At the PET-OMat-S+D3(BJ) (machine-learned potential) level, Se incorporated on the Cl sublattice (Se(Cl)) in Cs2AgAuCl2Br4 in I4/mmm, no. 139 (1 in 8) shows a substitution energy of 2.65 eV. According to PET-MAD-S 1.6 (machine-learned potential), neutral F in an interstitial position (F(i)) in Li2BiSbTe4 in P2/m, no. 10 (32-atom cell, from the pure elements) has a formation energy of -2.78 eV. At the HSE06 hybrid DFT level, the SrCO3(010) surface in P21/m, no. 11 (5.1 Å film) shows an electron affinity of 1.81 eV. According to DFT (PBEsol), neutral Sc on the Ga site (Sc(Ga)) in ScPdGa in P-6m2, no. 187 (36-atom cell, from the pure elements) (remark: doubtful) has a formation energy of 1.21 eV. According to SCAN, RuPdPtO6 in P312, no. 149 has a calculated band gap of 0.00 eV. According to DFT (PBEsol), Mo incorporated on the Ta sublattice (Mo(Ta)) in MgTa2Pd9 in P4/mmm, no. 123 (1 in 8) has a density of states within about 0.4 eV of the Fermi level of 0.358 states/eV per atom, a spin polarisation near the Fermi level of 18.07 % and a largest spin moment on one atom of 1.149 μB. According to r2SCAN meta-GGA, the (001) surface of Sr2Sn in Pnma (10.0 Å film) has an electron affinity of 2.22 eV. At the HSE06 hybrid DFT level, a neutral Ga vacancy (site 2 of 2) in GaAl2P3 in P3m1 (48-atom cell) (remark: doubtful: the moment doesn't fit the electron count, so bands are partly filled on this k-mesh) shows a calculated widest gap near the Fermi level of 1.164 eV, a calculated gap between filled and empty levels of 0.000 eV, a net spin moment of the cell of 1.5 μB and a largest spin moment on one atom of 0.306 μB. At the HSE06 hybrid DFT level, Sc2Te3 in P21/m, no. 11 shows a formation energy of -1.46 eV per atom. According to r2SCAN+D3(BJ), a 2D slab of NbMo2S2Se4 in Cm, no. 8 (1 layer) has a mean distance to the nearest neighbour of 2.479 Å, a height between the outermost atoms of 3.361 Å, a lattice constant a of 3.328 Å and a lattice constant b of 17.27 Å. According to r2SCAN+SOC, the BeCu2Br4(100) surface in I-42m, no. 121 (11.2 Å film) has an ionization energy of 5.79 eV. At the WC level, the (11-20) surface of Sc2TeS in R3m (7.5 Å film) shows a density of states within about 0.2 eV of the Fermi level of 0.818 states/eV per atom. According to DFT (PBEsol), Tl2PdHgCl6 in C2/m, no. 12 (remark: without LO-TO splitting) has a highest zone-center phonon of 350 cm⁻¹. At the r2SCAN meta-GGA level, Ti substituting for Zr in Zr2Si in I4/mcm (1 in 16) shows a density of states within about 0.4 eV of the Fermi level of 0.541 states/eV per atom. At the PBEsol+DMFT level, FeRh4ZnIn2 in P4/mmm shows a largest lasting moment of a d shell in the paramagnet of 3.030 μB and a largest instantaneous moment of a d shell of 3.146 μB. At the optB88-vdW level, a neutral Ag-on-In antisite (4-fold site) in Sr2Ag4In3Al in P-4m2 (30-atom cell, from the pure elements) (remark: doubtful: it includes the strain energy of another functional's geometry) shows a formation energy of 0.29 eV. According to r2SCAN meta-GGA, the (0001) surface of hcp Ca in P63/mmc (9.6 Å film) has a calculated band gap of 0.00 eV. When bulk Ca (Fm-3m) is measured, the band gap is 0 eV (a metal, no gap). At the optB88-vdW level, Li incorporated on the Pd sublattice (Li(Pd)) in PdAl2 in Pnma, no. 62 (1 in 8) shows a density of states within about 0.4 eV of the Fermi level of 0.249 states/eV per atom. At the r2SCAN meta-GGA level, a (001) film of CrPd4 (about 8 Å thick, with Ta for the outermost Cr) shows a magnetic moment of 0.42 μB per atom. According to PET-MAD-S 1.6 (machine-learned potential), CaMgLaAg in P4mm, no. 99 has a shear modulus (Hill average) of 13.95 GPa, a Young's modulus (Hill average) of 36.78 GPa, an elastic constant C11 of 42.91 GPa, an elastic constant C12 of 25.53 GPa, an elastic constant C13 of 31.35 GPa and an elastic constant C33 of 42.77 GPa. According to TM, I incorporated on the Te sublattice (I(Te)) in LaBiTe in P4/nmm, no. 129 (1 in 8) (remark: doubtful: it includes the strain energy of another functional's geometry) has a substitution energy of -0.60 eV. At the SevenNet-l3i5 (machine-learned potential) level, neutral Al on the Mn site (Al(Mn)) in MnPdAl2 in P4/mmm, no. 123 (32-atom cell, from the pure elements) shows a formation energy of 0.05 eV. According to HSE06 hybrid DFT, HfTaNb in I4mm has a density of states within about 0.2 eV of the Fermi level of 1.066 states/eV per atom and a mean Fermi velocity of 4.532 10⁵ m/s. According to HSE06 hybrid DFT, a neutral He interstitial in Rb2VBr6 in Fm-3m (36-atom cell) has a net spin moment of the cell of 4 μB and a largest spin moment on one atom of 1.142 μB.